First-principles data

[r2SCAN meta-GGA] La3In2 in Immm, orthorhombic, (0 1 0) slab, 11.1 Å film: electronic density of states near the Fermi level (within about 0.2 eV) = 1.051 states/eV per atom
[DFT (PBEsol)] Rh2PdZn3 in P4/mmm, tetragonal: electronic density of states near the Fermi level (within about 0.2 eV) = 0.419 states/eV per atom, Hill-averaged shear modulus GH = 77.61 GPa, VRH Young's modulus = 204.8 GPa, C11 = 250.2 GPa, C12 = 160.0 GPa, C13 = 156.1 GPa
[DFT (PBEsol)] FeB-type HfSi in Pnma, orthorhombic: electronic density of states near the Fermi level (within about 0.2 eV) = 0.217 states/eV per atom
[PBEsol+SOC] V2CrCo in P4/mmm, tetragonal: electronic density of states near the Fermi level (within about 0.2 eV) = 1.028 states/eV per atom, maximum spin magnetic moment on a single atom = 0.776 μ_B, largest single-atom μ_orb (magnitude) = 0.030 μ_B
[DFT (PBEsol)] PtPd5GeSi2 in Amm2, orthorhombic, (0 1 0) slab, 11.2 Å film: electronic density of states near the Fermi level (within about 0.2 eV) = 0.265 states/eV per atom
[PBEsol+U+SOC] PrRh2Si2 in I4/mmm: electronic density of states near the Fermi level (within about 0.2 eV) = 0.473 states/eV per atom, maximum spin magnetic moment on a single atom = 1.879 μ_B, largest single-atom μ_orb (magnitude) = 1.390 μ_B [experiment: ordered moment 2.99 μB (polycrystal, for Pr, neutron diffraction)]
[DFT (PBEsol)] NiAs-type TiS: electronic density of states near the Fermi level (within about 0.2 eV) = 0.560 states/eV per atom, mean Fermi velocity ⟨vF⟩ = 2.758 10⁵ m/s
[SG4] Ca2Ni2Ga3 in C2/m, monoclinic, (1 0 0) slab, 13.4 Å film: electronic density of states near the Fermi level (within about 0.2 eV) = 0.581 states/eV per atom
[HSE06 hybrid DFT] MnGaGe in I4/mmm, tetragonal, (0 0 1) slab, 5.7 Å film: electronic density of states near the Fermi level (within about 0.2 eV) = 0.263 states/eV per atom, spin polarization ratio near the Fermi energy = 44.80 %, maximum spin magnetic moment on a single atom = 3.746 μ_B
[r2SCAN meta-GGA] Mg4Y5Zn in P4/mmm, tetragonal, (1 1 0) slab, 10.3 Å film: electronic density of states near the Fermi level (within about 0.2 eV) = 1.248 states/eV per atom
[HSE06 hybrid DFT] Hf3ZrC2N2 in R3m, (11-20) surface, 8.1 Å film: electronic density of states near the Fermi level (within about 0.2 eV) = 0.251 states/eV per atom
[DFT (PBEsol)] CaSn2Bi2 in Cmcm, orthorhombic, (0 0 1) slab, 9.2 Å film: electronic density of states near the Fermi level (within about 0.2 eV) = 0.472 states/eV per atom
[HSE06 hybrid DFT] YAg2Al in Fm-3m: electronic density of states near the Fermi level (within about 0.2 eV) = 0.285 states/eV per atom, mean Fermi velocity ⟨vF⟩ = 8.049 10⁵ m/s
[r2SCAN+SOC] CaMgAgGa in F-43m, (110) surface, 9.8 Å film (remark: doubtful): electronic density of states near the Fermi level (within about 0.2 eV) = 0.347 states/eV per atom
[HSE06 hybrid DFT] ScGe, (001)-cut slab, about 10 Å thick, with Zr for the outermost Sc: electronic density of states near the Fermi level (within about 0.2 eV) = 0.330 states/eV per atom
[DFT-LDA] CaPdPtGe2 in I-4m2, tetragonal: electronic density of states near the Fermi level (within about 0.2 eV) = 0.520 states/eV per atom
[SOGGA] MgCu5, (110)-cut slab, about 10 Å thick ({311} on the underlying cubic axes): electronic density of states near the Fermi level (within about 0.2 eV) = 0.349 states/eV per atom
[DFT (PBEsol)] La3W2N6 in I4/mmm, tetragonal, (1 0 1) slab, 7.8 Å film: electronic density of states near the Fermi level (within about 0.2 eV) = 0.278 states/eV per atom
[DFT (PBEsol)] SrAu2ZnGa in I-4m2, (100) surface, 8.6 Å film (remark: doubtful): electronic density of states near the Fermi level (within about 0.2 eV) = 0.495 states/eV per atom
[DFT-LDA] BaZn2Si2 in I4/mmm, tetragonal, (1 0 0) slab, 4.4 Å film: electronic density of states near the Fermi level (within about 0.2 eV) = 0.378 states/eV per atom
[DFT (PBEsol)] Y2Rh2Au in P4/mbm, tetragonal, (1 0 1) slab, 10.1 Å film: electronic density of states near the Fermi level (within about 0.2 eV) = 0.513 states/eV per atom
[r2SCAN-L] ScZr4N4 in I4/m, tetragonal: electronic density of states near the Fermi level (within about 0.2 eV) = 0.380 states/eV per atom
[HSE03] Ti3WIr2, (110)-cut slab, about 9 Å thick ({110} on the underlying cubic axes), with Ni for the outermost Ir: electronic density of states near the Fermi level (within about 0.2 eV) = 0.739 states/eV per atom
[MS0] MgAu8Ga2 in C2/m, (110) surface, 7.7 Å film: electronic density of states near the Fermi level (within about 0.2 eV) = 0.265 states/eV per atom